{"formula": "Ga₄Al₂AsSb₅", "sg": "C2, #5", "xc": "MACE-MPA-0 (machine-learned potential)", "average volume per atom [Å³ per atom]": 28.7}
{"formula": "Ba₂Ag₃Se₂Te₂", "sg": "I4/mmm, #139", "xc": "r2SCAN meta-GGA", "density of electronic states g(E) within roughly 0.2 eV on either side of the Fermi level [states/eV per atom]": 0.133}
{"formula": "SrV₁₀O₁₅", "sg": "Cmce, #64", "xc": "DFT (PBEsol)", "largest atomic spin magnetic moment [μB]": 1.302}
{"formula": "ordered GeSe₀.₅Te₀.₅", "case": "free-standing 2D crystal, under an in-plane biaxial strain of +0.75%", "xc": "N12-SX", "remark": "doubtful: it relaxed to a cell whose proportions differ from the given one's by over 8%", "calculated electronic band gap [eV]": 1.36}
{"formula": "Al7P2As3Sb2", "sg": "Cm", "xc": "DFT (PBEsol)", "mh* (harmonic average over directions) [m0]": 0.303}
{"formula": "CsKP₃", "sg": "Fmmm, #69", "xc": "r2SCAN meta-GGA", "mh* (harmonic average over directions) [m0]": 0.699}
{"formula": "Sn₃CuAu₂", "sg": "R3̄c, #167", "xc": "HSE06 hybrid DFT", "remark": "without LO-TO splitting", "highest optical phonon frequency at Γ [cm^-1]": 201}
{"formula": "MgPtNiIn", "sg": "F4̄3m, #216", "xc": "rSCAN", "density of electronic states g(E) within roughly 0.2 eV on either side of the Fermi level [states/eV per atom]": 0.495, "mean Fermi speed [10⁵ m/s]": 6.927}
{"formula": "CoPd₃", "sg": "P4/nmm, #129", "case": "lattice parameters set to CoNi₃ values", "xc": "r2SCAN meta-GGA", "remark": "doubtful", "c44 [GPa]": 261.6, "Voigt-Reuss-Hill Poisson ratio ν_VRH": 0.375, "isotropic aggregate VP [km/s]": 7.874, "aggregate shear-wave velocity VS [km/s]": 3.521, "θD from the mean sound velocity [K]": 539.0}
{"formula": "AgPdSn", "sg": "F4̄3m, #216", "xc": "DFT (PBEsol)", "lowest q = 0 optical phonon frequency ν_opt (minus sign if imaginary) [cm^-1]": 126.3}
{"formula": "Mn₂PtIn", "sg": "F4̄3m, #216", "case": "lattice parameters set to Mn₂CoIn values", "experimental value": "unstrained Mn2PtIn (inverse tetragonal Heusler, I-4m2): saturation moment per atom = 0.4 μB (1.8 K, magnetometry)", "xc": "DFT (PBEsol)", "magnetic moment per atom [μB/atom]": 0.16}
{"formula": "NiMg₃", "sg": "Pm3̄m, #221", "xc": "DFT-LDA", "enthalpy of formation [eV/atom]": 0.02}
{"formula": "SrCo₂Ga₂", "sg": "Fddd, #70", "xc": "DFT (PBEsol)", "lowest q = 0 optical phonon frequency ν_opt (minus sign if imaginary) [cm^-1]": 61.92}
{"formula": "Fe₃CoPt₂", "sg": "P2/m, #10", "case": "(010) biaxial strain, ε = -1.2%", "xc": "TM", "magnetic moment per atom [μB/atom]": 1.83}
{"formula": "Sr₂ZrO₂Se₂", "sg": "I4/mmm, #139", "case": "lattice parameters set to Sr₂ZrO₂S₂ values", "xc": "CAM-B3LYP", "optical absorption threshold at 10 per micron [eV]": 5.592, "optical reflectance for 589 nm light [%]": 12.65, "index of refraction at 589 nm": 2.104, "Im(ñ) at 589 nm": 0.000, "index of refraction at 193 nm": 2.711, "Im(ñ) at 193 nm": 0.414}
{"formula": "Hf2Zr2NbN5", "sg": "R-3m", "case": "on the lattice of Hf2Ti2NbN5", "xc": "r2SCAN meta-GGA", "nearest-neighbor distance averaged over all atoms [angstrom]": 2.185, "⟨d⟩ from the Zr site to its 6 NNs [angstrom]": 2.227}
{"formula": "In3Ga4P3Sb4", "sg": "R3m", "case": "+0.75% uniaxial strain along [0001]", "xc": "r2SCAN meta-GGA", "average strain perpendicular to the loading direction [%]": -0.166}
{"formula": "Sn₃Ti₃C₄Ge₂", "sg": "P3m1, #156", "case": "at a pressure of 1 GPa", "xc": "HSE06 hybrid DFT", "calculated electronic band gap [eV]": 0.00}
{"formula": "S", "sg": "Pm-3m", "experimental value": "S (Fddd): bulk modulus = 7.8 GPa (298 K)", "xc": "vdW-DF3-opt1", "bulk modulus [GPa]": 93}
{"formula": "MgZrNi2", "sg": "Fm-3m", "xc": "r2SCAN meta-GGA", "density of electronic states g(E) within roughly 0.4 eV on either side of the Fermi level [states/eV per atom]": 0.700}
{"formula": "Sc5Hf3C8", "sg": "R-3m", "xc": "r2SCAN meta-GGA", "density [g/cm³]": 7.017, "nearest-neighbor distance averaged over all atoms [angstrom]": 2.314, "cell parameter a [angstrom]": 6.591, "c lattice constant [angstrom]": 16.16, "⟨d⟩ from the C site to its 6 NNs [angstrom]": 2.331}
{"formula": "KB₂AsO₆", "sg": "R3̄, #148", "xc": "SCAN", "average volume per atom [Å³ per atom]": 11.5}
{"formula": "RhAl5", "sg": "P-3m1", "xc": "MS-PBEl", "density of electronic states g(E) within roughly 0.2 eV on either side of the Fermi level [states/eV per atom]": 0.456}
{"formula": "VIr₃", "sg": "I4/mmm, #139", "xc": "DFT-LDA", "calculated electronic band gap [eV]": 0.00}